| Crystal | Symmetry | Case | observed | Functional | Remark | Result |
|---|---|---|---|---|---|---|
| half-Heusler TiIrAs | - | - | - | r2SCAN meta-GGA | without LO-TO splitting | highest zone-center phonon frequency 257 cm⁻¹ |
| RbScO2 | P63/mmc | at 6 gigapascals | RbScO2 (P63/mmc) at ambient pressure: volume 14.63 Å³/atom (diffraction) | DFT-LDA | - | volume 13 Å³ per atom |
| MoRu | P-6m2 | - | - | optB88-vdW | - | resistivity times mean free path, ρλ (in the basal plane) 5.378 10⁻¹⁶ Ω m²; resistivity times mean free path, ρλ (along c) 7.102 10⁻¹⁶ Ω m² |
| Mo2WH3 | Cmcm | - | - | DFT-LDA | - | density of states within about 0.4 eV of the Fermi level 0.438 states/eV per atom; energy of mixing from WH and MoH in the P63/mmc structure -1.579 meV/atom |
| SrSnO3 | Imma | - | SrSnO3 (Pnma): band gap 3.9 eV (powder, 295 K, UV-Vis-NIR reflectance) | WC | - | calculated band gap 1.8 eV |
| ordered Sn0.375Ge0.625 | I-42m | - | - | HSE06 hybrid DFT | - | formation energy 0.3 eV per atom |
| zinc-blende SiGe | F-43m | +2.4% shear strain between [001] and [110] | Si0.5Ge0.5 (diamond-type random alloy, Fd-3m): highest zone-centre phonon 490 cm⁻¹ (film, 300 K, Raman scattering) | r2SCAN meta-GGA | without LO-TO splitting | highest zone-center phonon frequency 420 cm⁻¹ |
| LaZrSi | P4/nmm | - | - | DFT (PBEsol) | - | volume 24 Å³ per atom |
| CsTlSe | C2/m | - | - | TPSSh | - | calculated smallest direct gap 2.221 eV |
| NbV2 | I41/amd | - | - | HISS | - | density of states within about 0.4 eV of the Fermi level 1.010 states/eV per atom |
| CaCd2As2 | P-3m1 | - | - | DFT (PBEsol) | without LO-TO splitting | highest zone-center phonon frequency 186 cm⁻¹ |
| AgIn2BiS2 | I-4m2 | - | - | PBEsol+D3(BJ) | - | density of states within about 0.2 eV of the Fermi level 0.156 states/eV per atom |
| SnTiO3 | P21/m | +1.2% (010) biaxial strain | unstrained SnTiO3 (R-3): band gap 1.82 eV (powder, diffuse reflectance) | optB88-vdW | - | calculated band gap 2.1 eV |
| Zr2NbMo3 | R-3m | - | - | PET-OMAD-S (machine-learned potential) | - | lowest optical phonon at the zone centre (negative if imaginary) 156.3 cm⁻¹ |
| Nb2Pd | Fmmm | - | - | rev-vdW-DF2 | - | density of states within about 0.2 eV of the Fermi level 0.713 states/eV per atom; mean Fermi velocity 5.071 10⁵ m/s |
| Sn3S3Se2Te | P3m1 | - | - | rVV10 | - | lowest optical phonon at the zone centre (negative if imaginary) 18.04 cm⁻¹ |
| GaAl2BN4 | P3m1 | - | - | DFT (PBEsol) | - | mean electron effective mass 0.32 electron masses |
| SrMg2Pd | R3m | - | - | DFT (PBEsol) | - | density of states within about 0.2 eV of the Fermi level 0.578 states/eV per atom; mean Fermi velocity 5.949 10⁵ m/s; shear modulus (Hill average) 14.09 GPa; Young's modulus (Hill average) 37.31 GPa; elastic constant C11 64.85 GPa; elastic constant C12 40.07 GPa |
| In2PBi | I-42d | - | - | MACE-MPA-0 (machine-learned potential) | without LO-TO splitting | highest zone-center phonon frequency 277 cm⁻¹ |
| MgTa2Ti | P4/mmm | - | - | RPA@r2SCAN | - | formation energy 0.2 eV per atom |
| Ga6PAs3Sb2 | P-4m2 | - | - | DFT (PBEsol) | without LO-TO splitting | highest zone-center phonon frequency 331 cm⁻¹ |
| cadmium selenide (CdSe) | Cmc21 | - | CdSe (P63mc): shear modulus 15.29 GPa (polycrystal, 295 K, from pulse-echo speeds of sound), Young's modulus 42.17 GPa (polycrystal, 295 K, from pulse-echo speeds of sound), Poisson's ratio 0.37, longitudinal speed of sound 3.86 km/s (300 K), transverse speed of sound 1.59 km/s, Debye temperature 181 K | r2SCAN meta-GGA | - | shear modulus (Hill average) 14.84 GPa; Young's modulus (Hill average) 40.66 GPa; Poisson's ratio (Hill average) 0.369; longitudinal speed of sound in a polycrystal 3.614 km/s; transverse speed of sound in a polycrystal 1.644 km/s; elastic Debye temperature 179.7 K |
| RbCsI2S6 | Pm | - | - | WC | - | calculated band gap 0.9 eV |
| magnesium cyanamide (MgCN2) | R-3m | +0.75% (0001) biaxial strain | - | DFT-LDA | - | calculated band gap 3.6 eV |
| Mg2Pb3 | R-3m | - | - | HSE06 hybrid DFT | - | volume 27 Å³ per atom |
| LaAg2GaS4 | I-4 | - | - | HSE06 hybrid DFT | without LO-TO splitting | highest zone-center phonon frequency 343 cm⁻¹ |
| ordered KTa0.5Nb0.5O3 | Imm2 | -2% (010) biaxial strain | - | r2SCAN meta-GGA | - | volume 12 Å³ per atom |
| RbNa2CuO2 | I4mm | - | - | DFT (PBEsol) | - | formation energy -1.1 eV per atom |
| CsCdTlCl6 | P312 | +1.5% (0001) biaxial strain | - | DFT (PBEsol) | - | volume 34 Å³ per atom |
| Sc3Ru3Ge2Si | P-62m | - | - | vdW-DF2 | doubtful: it includes the strain energy of another functional's geometry | formation energy -0.7 eV per atom |
| ordered Hf0.25Zr0.75H2 | I4/mmm | - | - | OFR2 | - | volume 9 Å³ per atom |
| ordered InP0.25As0.25Sb0.5 | Pmm2 | - | - | PET-OMat-S+D3(BJ) (machine-learned potential) | - | bulk modulus 49 GPa |